Simulation summary

compound	symmetry	case	method	remark	calculated E_gap [eV]	measured
PbAl2TiO6	P4/mmm, No. 123	-	LDA	-	0.47	-
ordered Hf0.25Zr0.5Ti0.25O2	Pm, No. 6	+3.6% [100] uniaxial strain, lateral dimensions fixed	PBEsol	-	3.24	-
wurtzite InN	-	-	HSE06	-	0.75	band gap 0.7 eV (approximate)
ordered Ta0.25Nb0.75C	C2/m, No. 12	3 GPa	revTPSS	-	0.00	-
cubic ScPb2TaO6	-	-	HSE06	-	4.02	-
rhombohedral BaTiO3	R3m, No. 160	(0001) in-plane biaxial strain of -1%	GW (G0W0@LDA)	-	3.86	unstrained BaTiO3 (perovskite, P4mm): band gap 3.3 eV (approximate)
ordered InP0.5As0.5	C2, No. 5	-	HSE06	-	0.67	-
MgSnZn2O4	Cm, No. 8	+4.5% [001] uniaxial strain, lateral dimensions fixed	HSE06@PBE	-	1.86	-
Sn9Si3O16	C222	-	HSEsol	-	1.91	-
TaMoTe4	P-6m2, No. 187	-	r2SCAN+rVV10	-	0.00	-
ordered Ge0.5Si0.5O2	F-43m, No. 216	-	B3LYP	-	6.02	-
In4AsN3	P-43m, No. 215	uniaxial [111] strain of +2.25%	PBE+SOC	-	0.00	-
Zn3S2Se	P3m1, No. 156	-	LDA	-	1.33	-
wurtzite GaN	-	-	HSE06	-	2.76	band gap 3.51 eV (wurtzite, 2 K)
ordered SnS0.5Se0.5	P4/mmm, No. 123	uniaxial [100] strain of +0.8%	WC	-	0.00	-
rock-salt LaP	Fm-3m, No. 225	(001) in-plane biaxial strain of -3%	r2SCAN	-	0.00	-
In12P6As3BiSb2	P1	-	r2SCAN	-	0.00	-
LiBiHf2O6	C2/m, No. 12	(001) in-plane biaxial strain of -1.6%	PBE	-	3.15	-
BP	P-6m2, No. 187	-	HSEsol	-	0.00	BP (F-43m): band gap 2.0 eV (298 K)
Y2O3	Pbcn	-	RPBE	-	4.49	Y2O3 (Ia-3): band gap 5.6 eV (approximate)
marcasite-type RuAs2	Pnnm	+1.5% uniaxial strain along [010], other dimensions held	PBE	-	0.45	unstrained RuAs2 (Pnnm): band gap 0.69 eV (powder, temperature-dependent resistivity)
NbNiGe2Si2	F222, No. 22	-	r2SCAN	-	0.00	-
ordered Hf0.5Zr0.5O2	Pc, No. 7	+1.6% biaxial (001) strain at constant perpendicular cell length	PBEsol	-	3.78	-
ordered Hf0.25Zr0.75O2	P-42m, No. 111	-	PBE0@PBE	-	6.90	-
LaCuS2	P21/c, No. 14	uniaxial [010] strain of -1%	HSE06	-	2.25	-
ordered Ga0.5Al0.5N	P3m1, No. 156	uniaxial [0001] strain of -0.75%	r2SCAN	-	3.23	-
cubic ZrO2	-	-	GW (G0W0@PBE)	-	4.80	band gap 5.8 eV (cubic fluorite, indirect)
LaSbO3	P21/m, No. 11	-	r2SCAN+rVV10	-	2.30	-
CSi3	Cm, No. 8	-	r2SCAN	-	0.00	-
ordered Al0.25In0.75As	P-43m, No. 215	[110]–[001] shear strain: +4.5%	HSE06	doubtful: the step to a band edge, which was taken from another method's bands, may not hold here	0.57	-
ReO3-type WO3	-	-	PBEsol	-	0.48	WO3 (phase not stated): band gap 2.7 eV (indirect, approximate)
CdHgAsI	R3m, No. 160	(0001) in-plane biaxial strain of -1%	PBEsol	-	0.00	-